{"formula": "Al3 As2 Sb1", "sg": "I-4m2", "xc": "SevenNet-l3i5 (machine-learned potential)", "lowest optical phonon frequency at Γ (imaginary shown as negative) [1/cm]": 77.64}
{"formula": "Ga1 S1", "sg": "R-3m", "xc": "PBE+D3(BJ)", "lowest optical phonon frequency at Γ (imaginary shown as negative) [1/cm]": 70.48}
{"formula": "As1 Ru2 Si1", "sg": "Fm-3m", "xc": "DFT (PBE)", "lowest optical phonon frequency at Γ (imaginary shown as negative) [1/cm]": 155.0}
{"formula": "Co1 Cr1 Li2 P2", "sg": "P-4m2", "xc": "PET-OMat-S (machine-learned potential)", "lowest optical phonon frequency at Γ (imaginary shown as negative) [1/cm]": 192.4}
{"formula": "Pb1 S1 Se1 Zn1", "sg": "R3m", "case": "fixed PbCdSSe cell", "xc": "DFT (PBE)", "lowest optical phonon frequency at Γ (imaginary shown as negative) [1/cm]": 34.00, "relative permittivity ε_r (electronic contribution, averaged over directions)": 8.383, "n_∞ (orientational average)": 2.895}
{"formula": "Ba3 P1", "sg": "P63/mcm", "xc": "MACE-MPA-0 (machine-learned potential)", "lowest optical phonon frequency at Γ (imaginary shown as negative) [1/cm]": 32.66}
{"formula": "Ni2 Pd2 Pt3", "sg": "R3m", "xc": "EAM (force field)", "lowest optical phonon frequency at Γ (imaginary shown as negative) [1/cm]": 39.76}
{"formula": "beta-PtO2", "sg": "Pnnm", "case": "+1.2% biaxial strain in the (001) plane", "xc": "r2SCAN meta-GGA", "lowest optical phonon frequency at Γ (imaginary shown as negative) [1/cm]": 172.7}
{"formula": "LaB2", "sg": "P6/mmm", "case": "+3% biaxial strain in the (11-20) plane", "xc": "r2SCAN meta-GGA", "lowest optical phonon frequency at Γ (imaginary shown as negative) [1/cm]": 251.1}
{"formula": "α-CsCl", "sg": "Pm-3m", "case": "+1.5% biaxial strain in the (111) plane, other dimensions held", "xc": "DFT (PBE)", "lowest optical phonon frequency at Γ (imaginary shown as negative) [1/cm]": 63.97, "relative permittivity ε_r (electronic contribution, averaged over directions)": 2.701, "observed": "unstrained CsCl (Pm-3m): electronic permittivity = 2.67"}
{"formula": "C1 Ta1", "sg": "P63/mmc", "xc": "DFT (PBEsol)", "lowest optical phonon frequency at Γ (imaginary shown as negative) [1/cm]": 175.8}
{"formula": "Al2 As3 Ga3 Sb2", "sg": "I-4m2", "case": "at p = 6 GPa", "xc": "DFT (PBE)", "lowest optical phonon frequency at Γ (imaginary shown as negative) [1/cm]": 45.25}
{"formula": "Al1 P1 S4", "sg": "P-42c", "case": "+1% isotropic strain within the (001) plane", "xc": "rev-vdW-DF2", "lowest optical phonon frequency at Γ (imaginary shown as negative) [1/cm]": 67.77}
{"formula": "InAu3O2", "sg": "Pmma", "xc": "SevenNet-0 (machine-learned potential)", "lowest optical phonon frequency at Γ (imaginary shown as negative) [1/cm]": 22.31}
{"formula": "ordered Sn0.25Si0.75O2", "sg": "P3m1", "xc": "rigid-ion Morse (force field)", "lowest optical phonon frequency at Γ (imaginary shown as negative) [1/cm]": -169.2}
{"formula": "zinc-blende AlAs", "case": "under uniaxial strain of +2.4% in the [001] direction, other dimensions fixed", "xc": "DFT (PBE)", "lowest optical phonon frequency at Γ (imaginary shown as negative) [1/cm]": 335.9, "relative permittivity ε_r (electronic contribution, averaged over directions)": 9.738, "n_∞ (orientational average)": 3.121, "observed": "unstrained AlAs (sphalerite, F-43m): refractive index = 3.2 (at 540 nm); unstrained AlAs (zinc-blende, F-43m): electronic permittivity = 8.2"}
{"formula": "B2 RuAl", "sg": "Pm-3m", "case": "-1.5% isotropic strain within the (001) plane", "xc": "DFT (PBEsol)", "lowest optical phonon frequency at Γ (imaginary shown as negative) [1/cm]": 330.0}
{"formula": "Ag3 Pt1", "sg": "Pm-3m", "case": "+1.5% isotropic strain within the (001) plane", "xc": "EAM (force field)", "lowest optical phonon frequency at Γ (imaginary shown as negative) [1/cm]": 93.41}
{"formula": "Si2 Sn1", "sg": "I-4m2", "case": "(110) biaxial strain, ε_∥ = +1.6%, ε_⊥ = 0", "xc": "DFT-LDA", "lowest optical phonon frequency at Γ (imaginary shown as negative) [1/cm]": 70.43}
{"formula": "Bi1 Cs1 Li6 O6", "sg": "R-3m", "xc": "DFT (PBE)", "lowest optical phonon frequency at Γ (imaginary shown as negative) [1/cm]": 86.83, "relative permittivity ε_r (electronic contribution, averaged over directions)": 4.123, "n_∞ (orientational average)": 2.030}
{"formula": "Bi1 In1 O6 Pb2", "sg": "Fm-3m", "xc": "DFT (PBE)", "lowest optical phonon frequency at Γ (imaginary shown as negative) [1/cm]": -217.2}
{"formula": "O6 Pb1 Sr2 Ti1", "sg": "Fm-3m", "xc": "DFT (PBE)", "lowest optical phonon frequency at Γ (imaginary shown as negative) [1/cm]": -169.5, "relative permittivity ε_r (electronic contribution, averaged over directions)": 5.700}
{"formula": "CuAu-I ordered Ga0.5In0.5As", "sg": "P-4m2", "case": "+0.5% isotropic strain within the (001) plane", "xc": "DFT-LDA", "lowest optical phonon frequency at Γ (imaginary shown as negative) [1/cm]": 56.28}
{"formula": "Mo1 P1", "sg": "P-6m2", "xc": "DFT (PBE)", "lowest optical phonon frequency at Γ (imaginary shown as negative) [1/cm]": 396.7}